Zr2Ti2Fe2As3 [Ima2]
functional: HSE06
average DOS within approximately ±0.4 eV of the Fermi level: 0.344 states/eV per atom

K3AlF6 [Fm-3m], started as Fm-3m
functional: PET-MAD-S 1.6+D3(BJ) (machine-learned potential)
enthalpy of formation: -3.48 eV atom⁻¹
measured: K3AlF6 (I41/a): formation enthalpy = -3358.1 kJ/mol

PbSi4 [Imm2], at the lattice parameters of SnSi4
functional: r2SCAN
average nearest-neighbor distance ⟨dNN⟩: 2.383 Å
mean bond length between the Pb site and its 4 nearest neighbours: 2.604 Å

Ba2HFBr2 [P-4m2]
functional: MVS
conduction-band effective mass: 0.57 m₀

LaCuO3 [R-3c], uniaxial [11-20] strain of -1%
functional: PBEsol
volume: 11.3 Å^3/atom
measured: unstrained LaCuO3 (R-3c): volume = 11.54 Å³/atom (diffraction)

Hf7P3 [P63mc]
functional: r2SCAN
enthalpy of formation: -0.90 eV atom⁻¹

PtNi4Al5 [P4/m], under biaxial strain of -3% in the (001) plane
functional: EAM (force field)
remark: doubtful: it relaxed to a cell whose proportions differ from the given one's by over 8%
volume: 13.5 Å^3/atom

Ag4Cd4Bi [I4/mmm]
functional: r2SCAN
enthalpy of formation: 0.03 eV atom⁻¹